Within DFT-PBEsol, InAlO3 (R3m) is found to have an average volume per atom of 10.4 Å3/atom.

2H-metallic silver (initially HCP) was studied in PBE+D2, where its average volume per atom equals 17.6 Å3/atom. In the lab, it shows a volume of 17.81 Å³/atom (diffraction).

NbW3Se8 (P-6m2) (biaxial ε∥ = +3%, (0001) plane) was studied in GFN1-xTB (tight binding), where its average volume per atom equals 19.5 Å3/atom.

Within DFT-PBEsol, Mg3Al2N4 (C2/c) (uniaxial strain ∥ [100]: +2.4%) is found to have an average electron effective mass of 0.27 m_0.

ordered Ta0.5Nb0.5N (P3m1) was studied in PET-MAD-S 1.6 (machine-learned potential), where its enthalpy of formation equals -0.93 eV atom⁻¹.

Within PW91, CuAu-type MgIn (biaxial ε∥ = -2%, (110) plane) is found to have a near-Fermi-level density of states (DOS, window half-width ≈ 0.2 eV) of 0.405 states/eV per atom and an average vF of 12.62 10⁵ m/s.

Within rev-vdW-DF2, WMo3Te8 (Imm2) (+2.4% uniaxial strain along [001]) is found to have an average volume per atom of 25.7 Å3/atom.

MgGa2GeN4 (I-4) (biaxial ε∥ = +1.5%, (001) plane) was studied in DFT-PBEsol, where its strain component in the direction normal to (001) equals -1.679 %.

Within MACE-MPA-0 (machine-learned potential), BaAl2SnO6 (P4/mmm) (remark: without LO-TO splitting) is found to have an ω_max(Γ) of 741 1/cm.

ZrO2 (zirconium(IV) oxide) (Pnma) was studied in PBE0@PBE, where its computed band-gap energy equals 7.01 eV. When ZrO2 (phase not stated) is measured, the band gap is 5.8 eV (gate oxide).

Within DFT-r2SCAN, Sn4S3Se2Te3 (Pm) (remark: doubtful: it includes the strain energy of another functional's geometry) is found to have an enthalpy of formation of -0.28 eV atom⁻¹.

Within revPBE+D3(BJ), AlB5N6 (R32) (+2% (0001) biaxial strain, out-of-plane dimension fixed) is found to have a directionally averaged hole effective mass (harmonic mean) of 1.019 m_0.

AlBN2 (P3m1) was studied in GW (G₀W₀@PBE), where its computed band-gap energy equals 5.57 eV.

Within DFT-PBEsol, In (Pm-3m) (remark: doubtful) is found to have an average vF of 13.70 10⁵ m/s.

Ta4Co7Ag (C2/m) was studied in revPBE, where its average volume per atom equals 13.6 Å3/atom.

Mn2HgCd (Fm-3m) was studied in DFT-PBEsol, where its near-Fermi-level density of states (DOS, window half-width ≈ 0.2 eV) equals 0.566 states/eV per atom, its average vF equals 4.152 10⁵ m/s and its maximum atom-resolved spin moment equals 3.684 Bohr magnetons.

ScAlO3 (C2/m) (-1% uniaxial strain along [010]) was studied in MACE-MPA-0 (machine-learned potential), where its average volume per atom equals 10.6 Å3/atom. Experimentally, unstrained ScAlO3 (Pnma) has a volume of 9.30 Å³/atom (293 K, diffraction).

PbCdTe2 (I4/mcm) (at 1.5 GPa) was studied in DFT-r2SCAN, where its computed band-gap energy equals 0.52 eV.

Within PBE+rVV10L, hcp elemental tin is found to have an average volume per atom of 27.1 Å3/atom. In experiments on Sn (I41/amd), the volume is 27.06 Å³/atom (298 K, diffraction).

Within DFT (LDA), Sb (elemental antimony) (Im-3m) is found to have a near-Fermi-level density of states (DOS, window half-width ≈ 0.2 eV) of 0.605 states/eV per atom, an average vF of 14.63 10⁵ m/s and an energy relative to the R-3m phase of 244.3 meV per atom.

Within DFT-PBEsol, YMoSi (P4/nmm) is found to have a near-Fermi-level density of states (DOS, window half-width ≈ 0.2 eV) of 0.764 states/eV per atom.

SnSSe (R3m) was studied in PBE+D3(BJ), where its near-Fermi-level density of states (DOS, window half-width ≈ 0.2 eV) equals 0.324 states/eV per atom and its average vF equals 5.607 10⁵ m/s.

LaPrCl6 (P-6) was studied in DFT-PBEsol, where its computed band-gap energy equals 0.16 eV.

HgB2TiO6 (R-3) (biaxial ε∥ = +1.5%, (0001) plane) was studied in GW (G₀W₀@PBEsol), where its computed band-gap energy equals 3.75 eV.